Bi2O2(SO3) in P1 by AFQMC on cohesion (with the RPA's size correction) → cohesive energy by AFQMC 4.00 eV per atom, share of the cohesive energy that comes from correlation 62 %
HgGa2O4 in Fd-3m by r2SCAN → net magnetic moment 0.00 μB/atom
orthorhombic CaMoO3 by r2SCAN → net magnetic moment 0.00 μB/atom
Ag2Ga2Se3S in C2 by r2SCAN → density 5.42 g/cm³, energy above competing phases 2 meV/atom, cohesive energy 3.31 eV/atom
Li3FeO3 in Pnma by r²SCAN+U → density 2.98 g/cm³, energy above competing phases 34 meV/atom
CaSb2F8 in C2 by r²SCAN+rVV10 → net magnetic moment 0.00 μB/atom
Mo13O33 in P1 by r²SCAN+U → density 4.77 g/cm³, energy above competing phases 45 meV/atom
LaRhIn in P-62m, no spin by r2SCAN → shear modulus 25.2 GPa, Young's modulus 69.2 GPa
LiLa2RuO6 in P21/c by r²SCAN+rVV10 → volume 12.1 Å³/atom; vs observed: volume = 12.20 Å³/atom (diffraction)
hexagonal FeInO3 in P63/mmc by HSE06 → largest atomic moment 3.88 μB, magnetisation 0.00 T, lead of parallel spins over the best other order -179 meV per magnetic atom
Ca3Al3N5 in P-1 by DD-RSH-CAM → computed excess of the least direct gap over the band gap by DD-RSH-CAM 0.16 eV
ZnTi3N2 in P63/mmc by PBEsol+DMFT at 600 K with a fixed double counting, paramagnetic → paramagnet's gap by DMFT 0.0 eV, mass enhancement by DMFT 1.18, electronic heat capacity coefficient γ by DMFT, per formula unit 6.0 mJ/(mol K²), largest instantaneous local moment along one axis by DMFT 1.55 μB, paramagnet's largest lasting local moment along one axis by DMFT 0.11 μB
BeGeAsP in Cc by AMSET (on r²SCAN's bands) → mobility of electrons in the cell 650.3 cm²/(V s), mobility of holes in the cell 626.3 cm²/(V s)
Y2ZrMoO8 in I-4 by G0W0 with the Bethe-Salpeter equation (from r²SCAN) → computed optical gap by G0W0 and the Bethe-Salpeter equation 3.64 eV, energy of the lowest direct exciton by G0W0 and the Bethe-Salpeter equation 3.64 eV, computed binding energy of the exciton that the optical gap counts 0.78 eV
YSc2Al in P4/mmm by r2SCAN → net magnetic moment 0.37 μB/atom
Mg3NF3 in Pm-3m by the RPA on formation and cohesion (on r²SCAN's orbitals) → cohesive energy by the RPA 4.38 eV per atom, formation energy by the RPA -2.80 eV per atom